## YZr3N4 (space group R-3m)
DFT-r2SCAN results
density: 6.91 g/cm³
energy above competing phases: 13 meV/atom
states at Fermi level: 0.29 per eV per atom

## La5YS8 (space group I-4)
r2SCAN+rVV10 results
formation energy: -2.47 eV/atom

## Bi2ZnO5 (space group Pbca)
DFT-r2SCAN results
density: 8.39 g/cm³
energy above competing phases: 33 meV/atom
cohesive energy: 3.73 eV/atom

## AlB2-type scandium diboride, (10-11) facet
DFT-r2SCAN results
adsorption energy of whole H2 in r2SCAN: -0.17 eV

## (CS2)(S12) (space group R-3m), (01-12) surface
r2SCAN+rVV10 results
surface energy: 0.13 J/m2

## CaHgCd2 (space group Cmcm), (110) facet
DFT-r2SCAN results
work function: 3.23 eV

## Sc4As3Te (space group Cmmm), (010) facet
r2SCAN+rVV10 results
surface energy: 0.79 J/m2

## disodium trititanate (space group P2_1/m)
DFT-HSE06 results
volume: 12.1 Å³/atom
expt.: volume 12.16 Å³/atom (diffraction)